Simulation summary

When Cd3 Se2 Te2 Zn1 [P3m1] is calculated with PBE, the mean atomic volume is 31.3 Å³/atom.
We ran PET-OMat-S (machine-learned potential) on SnGe [F-43m] and found that its mean atomic volume is 30.0 Å³/atom.
We ran PBE+D3(BJ) on Mg2SnBr6 [C2/m] and found that its mean atomic volume is 28.9 Å³/atom.
We ran PBE on Co1 Fe3 [Cmmm] and found that its mean atomic volume is 11.5 Å³/atom.
When wurtzite HgS [P63mc] is calculated with PET-OMat-S+D3(BJ) (machine-learned potential), the mean atomic volume is 26.0 Å³/atom. When HgS (F-43m) is measured, the volume is 25.05 Å³/atom (diffraction).
When Pd1 Pt1 Si2 [Pmc21] is calculated with MACE-MPA-0 (machine-learned potential), the mean atomic volume is 15.0 Å³/atom.
We ran PBE on As2 Co1 Li2 Mn1 [P-4m2] (remark: doubtful) and found that its mean atomic volume is 15.0 Å³/atom.
When Br6 Cs1 Pb2 Tl1 [Pmn21] is calculated with AM05, the mean atomic volume is 37.2 Å³/atom.
When Cu3 Pt1 [Pm-3m] is calculated with PBE, the mean atomic volume is 12.9 Å³/atom.
We ran PBE on NaAg4Cl5 [P-1] and found that its mean atomic volume is 22.2 Å³/atom.
We ran PET-OMat-S (machine-learned potential) on Ba2 Mn1 Sb4 Ti1 [I-4m2] and found that its mean atomic volume is 31.0 Å³/atom.
We ran MACE-MPA-0 (machine-learned potential) on ScTaO4 (scandium orthotantalate) [Cmmm] and found that its mean atomic volume is 12.2 Å³/atom.